We ran LDA on Ge2 Si2 Ti3 Zr1 (Pmm2) (external pressure of 4 GPa) and found that its average volume per atom is 15 Å³/atom.
When a nanosheet of Pt1 S1 Se1 is calculated with GGA-PBE, the average distance from each atom to its closest neighbor is 2.454 angstrom, the vertical height h between the lowest and highest atoms is 2.541 angstrom, the unit-cell parameter a is 3.657 angstrom and the average Pt-site bond length (6 nearest neighbors) is 2.465 angstrom.
We ran LDA on scandium orthoniobate (ScNbO4) (P-4m2) (using the YNbO4 cell parameters) and found that its average Sc-site bond length (4 nearest neighbors) is 2.059 angstrom.
When 2H-SnS2 (P-3m1) (-2.4% biaxial strain in the (0001) plane) is calculated with GW (G0W0@PBE), the computed band-gap energy is 2.2 eV. Experimentally, unstrained SnS2 (2H, P-3m1) has a band gap of 2.2 eV (indirect).
When Pb2HfTiO6 (P4/mmm) is calculated with LDA, the orientationally averaged effective hole mass (harmonic average) is 0.412 m₀.
We ran PET-OMAD-S (machine-learned potential) on Al1 Mo1 N2 (P4/mmm) and found that its isotropic shear modulus μ (Hill approximation) is 99.92 GPa, its Young's modulus (Voigt–Reuss–Hill average) is 270.9 GPa, its elastic tensor component C11 is 571.8 GPa, its elastic tensor component C12 is 250.2 GPa, its elastic tensor component C13 is 201.8 GPa and its elastic tensor component C33 is 415.0 GPa.
We ran HSEsol on Os1 P8 Ru3 (C2/m) and found that its computed band-gap energy is 1.2 eV.
We ran vdW-DF-cx on Mo2 Nb1 S8 W1 (P-6m2) (remark: doubtful) and found that its DOS near E_F (about ±0.4 eV) is 0.191 states/eV per atom.
We ran r²SCAN on Be5Hf (P6/mmm) and found that its average volume per atom is 10 Å³/atom.
We ran HSE06@PBE on WO3 (P4/nmm) (+3% uniaxial strain along [110], other dimensions held) and found that its computed lowest direct bandgap is 2.154 eV. As measured, unstrained WO3 (P21/c) has a smallest direct gap of 3.5 eV (direct optical gap, photoelectrochemical).
We ran PBE+D3(BJ) on Mo2 Nb1 Se8 W1 (Imm2) (ε_biax = -1.5% in the (010) plane) and found that its longest center-to-vertex distance in the Se coordination polyhedron is 2.571 angstrom and its out-of-plane strain normal to (010) is 0.591 %.
When beta-divanadium nitride (P-31m) is calculated with GGA-PBEsol, the density is 6.296 g/cm³, the average distance from each atom to its closest neighbor is 1.972 angstrom, the unit-cell parameter a is 4.853 angstrom, the c-axis length is 4.496 angstrom and the average V-site bond length (3 nearest neighbors) is 1.972 angstrom. In experiments on V2N (P-31m), the density is 5.99 g/cm³ and a = 4.91, c = 4.541 Å (β, hexagonal ε-Fe2N type, at nitrogen-rich phase boundary).
When InSbNi2O6 (R3) (-3% biaxial strain in the (0001) plane, other dimensions held) is calculated with GGA-PBEsol (remark: doubtful), the computed band-gap energy is 0.2 eV.
We ran WC on titanium monosilicide (TiSi) (Cmmm) (-3.6% [001] uniaxial strain, lateral dimensions fixed) and found that its computed band-gap energy is 0.0 eV. In the lab, unstrained TiSi (Pnma) shows a band gap of 0 eV (metallic, no gap).
We ran GFN1-xTB (tight binding) on a nanosheet of zirconium(IV) selenide (ZrSe2) (+6% in-plane uniaxial strain perpendicular to the shortest lattice vector, other dimensions fixed) and found that its frequency of the lowest Γ-point optical mode (negative values denote imaginary frequencies) is 74.93 cm-1.
We ran GGA-PBE on wurtzite indium monoantimonide (remark: doubtful) and found that its elastic tensor component C44 is 15.58 GPa, its ν_H is 0.296, its empirical Vickers hardness estimate is 2.703 GPa, its aggregate compressional wave velocity V_P is 3.367 km/s, its v_t (polycrystal) is 1.813 km/s and its Debye temperature from elastic constants is 182.4 K. When InSb (F-43m) is measured, the Poisson's ratio is 0.298 (isotropic average of measured elastic constants), the longitudinal speed of sound is 3.59 km/s (293 K) and the transverse speed of sound is 1.91 km/s (293 K). When InSb (sphalerite, F-43m) is measured, the Vickers hardness is 2.2 GPa (50 g load). When InSb (zincblende, F-43m) is measured, the Debye temperature is 200 K (0 K).
We ran RPBE on Cd2 S1 Se1 (P3m1) (P3m1-ordered, unlike-pair fraction 17%) and found that its average volume per atom is 29 Å³/atom.
When Au1 Bi1 Sr1 (P63/mmc) (ε_biax = +0.5% in the (10-10) plane) is calculated with HSE (remark: doubtful: the step to a band edge, which was taken from another method's bands, may not hold here), the computed band-gap energy is 0.0 eV.
When Co2 O1 S1 (P3m1) is calculated with GGA-PBE, the DOS near E_F (about ±0.2 eV) is 0.856 states/eV per atom, the average v_F is 2.384 10⁵ m/s, the DOS spin polarization near E_F is -5.70 % and the highest spin magnetic moment among all atomic sites is 1.775 μ_B.
When Co1 Pd1 (R-3m) (ε_biax = -0.75% in the (10-10) plane) is calculated with WC, the magnetic moment per atom is 1.1 μB/atom. As measured, unstrained Co1 Pd1 (Fm-3m) has a saturation moment per atom of 1.16 μB (extrapolated to 0 K and infinite field, magnetic induction).
We ran GGA-PBE on Ta3 V8 W1 (R3m) and found that its ΔH_f is -0.1 eV/atom.
We ran LDA on HfZr2SnSe8 (I-4) and found that its orientationally averaged effective hole mass (harmonic average) is 0.354 m₀.
We ran vdW-DF-C09 on Mo2 S3 Se1 (P-3m1) ([1-100]–[11-20] shear strain: +4.5%) and found that its computed lowest direct bandgap is 1.594 eV.
We ran r²SCAN on zinc blende cadmium(II) telluride (F-43m) (uniaxial strain ε = +2.4% along [110]) and found that its average volume per atom is 36 Å³/atom. Experimentally, unstrained CdTe (F-43m) has a volume of 34.01 Å³/atom (diffraction).